Computed values

Ba3 O11 Zr4 in Cmmm was studied in HSE06, where its calculated E_g^dir equals 4.78 eV.
Within HSEsol, ordered K1.25Na0.75S in I-42m is found to have a calculated E_g^dir of 3.41 eV, a density of 1.89 g/cm³ and an energy above the convex hull of competing phases of 49 meV per atom.
F2 Fe1 Ga1 O2 in I4_1md was studied in r2SCAN+U, where its calculated E_g^dir equals 2.72 eV.
Cl6 K2 Li1 Rh1 in P-3m1 was studied in HSE06, where its calculated E_g^dir equals 3.34 eV.
Al2 H2 Mg1 O5 in C2/m was studied in HSE06, where its calculated E_g^dir equals 7.09 eV.
I4 Pd1 Rb2 in P4/mmm was studied in HSE06, where its calculated E_g^dir equals 2.09 eV.
Au1 F1 Hg2 Te2 in P2_1 was studied in HSE06, where its calculated E_g^dir equals 1.92 eV.
Cl1 F2 Rb1 in P4/mmm was studied in HSE06, where its calculated E_g^dir equals 4.60 eV.
Cd1 Lu2 Te4 in Fd-3m was studied in HSE06, where its calculated E_g^dir equals 0.68 eV.
Within HSE06, alpha-lead fluoride in Pnma is found to have a calculated E_g^dir of 5.87 eV, a density of 8.17 g/cm³ and an energy above the convex hull of competing phases of 17 meV per atom. Experiment gives it a density of 8.37 g/cm³ (α, PbCl2 type, X-ray). Experiment gives PbF2 (CaF2 type, Fm-3m) a band gap of 5.0 eV (approximate).
Within HSE06, CuSi2P3 in Imm2 is found to have a calculated E_g^dir of 0.29 eV and a density of 3.28 g/cm³.
Within PBEsol, H7 La1 Mn1 Na1 in P-42_1m is found to have a calculated E_g^dir of 1.16 eV.
Cl1 Ir1 Te2 in P2_1/m was studied in HSE06, where its calculated E_g^dir equals 1.25 eV.
Ho2 O6 Sr3 in R-3c was studied in HSE06 (remark: 4f levels left out), where its calculated E_g^dir equals 5.13 eV.
cobalt chloride in Cmce was studied in HSE06, where its calculated E_g^dir equals 4.19 eV. Experiment gives CoCl2 (R-3m) an optical gap of 3.35 eV (single crystal, charge-transfer absorption edge).
Within HSE06, Ag1 Au1 I2 in P-42m is found to have a calculated E_g^dir of 2.72 eV.
Within HSE06, Bi2 Ra1 Sr2 in P-3m1 is found to have a calculated E_g^dir of 1.29 eV.
As2 Cs2 Ni1 in Cmcm was studied in r2SCANh, where its calculated E_g^dir equals 1.56 eV and its density equals 4.88 g/cm³.
Br2 Ge1 La2 in P-3m1 was studied in r2SCAN+rVV10, where its calculated E_g^dir equals 0.62 eV.
Na2 O4 Sr1 in I-42d was studied in r2SCAN, where its calculated E_g^dir equals 3.70 eV.
GeNCl in Pmn21 was studied in rev-vdW-DF2, where its calculated E_g^dir equals 2.29 eV.
Within r2SCAN+U, Na6 Ni3 O20 Sn7 in Pm is found to have a calculated E_g^dir of 0.79 eV.
Li2 Se4 Sn1 Sr1 in I-42m was studied in HSEsol, where its calculated E_g^dir equals 2.57 eV, its calculated electronic band gap E_g with SOC included equals 2.56 eV, its density equals 4.50 g/cm³ and its energy above the convex hull of competing phases equals -18 meV per atom.
Within r2SCAN, Cs2 N2 S1 Zn3 in Cc is found to have a calculated E_g^dir of 0.43 eV.
Al3 O6 Rh1 in C2 was studied in r2SCAN+rVV10, where its calculated E_g^dir equals 2.59 eV.
Within HSE06, ordered Ba0.5Ca0.5Te in P4/nmm is found to have a calculated E_g^dir of 2.11 eV.
Within HSE06, Br4 Cu2 Hg1 in I-42m is found to have a calculated E_g^dir of 1.51 eV.
Rb2MnF6 in P63mc was studied in r2SCAN+U, where its calculated E_g^dir equals 4.13 eV.
Within r2SCAN, Fe2 Si3 in P-4c2 is found to have a calculated E_g^dir of 0.38 eV.
Ag2 O7 Sr1 Ta2 in I4/mmm was studied in HSE06, where its calculated E_g^dir equals 2.89 eV.
Rb2LiAgCl6 in I4/mmm was studied in HSEsol, where its calculated E_g^dir equals 1.69 eV, its density equals 3.19 g/cm³ and its energy above the convex hull of competing phases equals 54 meV per atom.
Within r2SCAN+rVV10, Ti2NbBr6 in P-1 is found to have a calculated E_g^dir of 0.51 eV.